crystal; symmetry; system; method; remark; result; measured
Janus SnSSe; -; -; LDA; -; "calculated largest gap near EF 0.615 eV; calculated E_gap (HOMO-LUMO) 0.615 eV"; SnSSe (alloy, P-3m1): band gap = 1.59 eV (nanostructure, diffuse reflectance)
BaMg4Y; P-6m2; -; PW91; doubtful: it includes the strain energy of another functional's geometry; heat of formation 0.0 eV per atom; -
ZrGeTe; P4/nmm; substitutional P on the Te site, 1 in 8; PET-OMat-S+D3(BJ) (machine-learned potential); -; substitution energy 0.3 eV; -
In; I-43d; (001) surface, 7.3 Å film; r2SCAN; -; "mean NN distance 3.132 Å; height difference between the highest and lowest nuclei in the film 5.603 Å; closest atom–atom distance 2.984 Å"; -
Mg2InSn; Cmmm; substitutional Pb on the Mg site, 25% Pb; PBE; doubtful: the k-mesh, or the interpolation on it, may be too coarse; near-Fermi-level density of states (DOS, window half-width ≈ 0.4 eV) 0.440 states/eV per atom; -
YGe2NbO8; I-4; neutral Nb interstitial, 24-atom cell, from the pure elements; PBEsol; -; formation energy 3.3 eV; -
Ti3CN2; C2/c; (010) surface, 4.5 Å film; PBEsol; -; vacuum work function 3.9 eV; -
HfScW2VMo; Cm; -; AM05; doubtful: it includes the strain energy of another functional's geometry; heat of formation 0.0 eV per atom; -
TaTi3Si4; Pmmm; Sb substituting for Si (site 2 of 2), 1 in 16; r2SCAN; -; near-Fermi-level density of states (DOS, window half-width ≈ 0.4 eV) 0.536 states/eV per atom; -
MgCd2ZnS4(11-20); P3m1; 4.0 Å film; PBEsol; -; calculated energy band gap 2.8 eV; -
Mg2LaNi(001); Cmcm; 12.4 Å film; LDA; doubtful: it includes the strain energy of another functional's geometry; specific surface energy 1.1 J m-2; -
Na6O2BrCl; Fm-3m; -; r2SCAN; -; unit-cell edge length a 8.990 Å; -
Sc3GaO6; R3; -; HSEsol; -; calculated energy band gap 5.9 eV; -
Ge4Si3C3; Cm; substitutional As on the Ge site (site 3 of 4), 1 in 12; LDA; doubtful: it includes the strain energy of another functional's geometry; substitution energy 1.5 eV; -
NaFeAs (sodium iron arsenide); P4/nmm; (100) slab, 9.8 Å film; PBE; doubtful; vacuum work function 3.4 eV; NaFeAs (P4/nmm): work function = 2.45 eV (on the (001) face, by laser photoemission, on a cleaved crystal)
WSeS; C2/m; sheet, 2 layers; PBE0@PBE; -; calculated smallest direct gap 2.675 eV; WSeS (alloy, P63/mmc): optical gap = 1.77 eV (1 layer, micro-photoluminescence peak)
W2S3Se; Cm; freestanding sheet, 3 layers; rev-vdW-DF2; doubtful; electron affinity 3.8 eV; -
W2MoS3O6; Cmmm; -; PET-OMAD-S (machine-learned potential); doubtful: the cell and its end members may not have kept one structure; mixing enthalpy with respect to Cmmm W2MoO9 and Cmmm W2MoS9 211.7 meV/atom; -
KLaMoO4; P4/nmm; -; HSE06; -; largest local magnetic moment (spin contribution) 0.600 μ_B; -
wurtzite cadmium oxide; -; -; HSE06; -; "calculated largest gap near EF 1.118 eV; calculated E_gap (HOMO-LUMO) 1.118 eV"; CdO (Fm-3m): optical gap = 2.5 eV (direct)
In3PAsSb(11-20); P3m1; 8.7 Å film; HSE03; -; calculated smallest direct gap 1.376 eV; -
Ca3S2Se; P-6m2; -; HSE06@PBE; -; calculated energy band gap 3.0 eV; -
Ca2N; R-3m; (11-20) surface, 5.4 Å film; r2SCAN; -; calculated energy band gap 0.0 eV; -
SnSi3(11-20); P3m1; 6.0 Å film, hydrogen-capped; r2SCAN; -; electron affinity 3.0 eV; -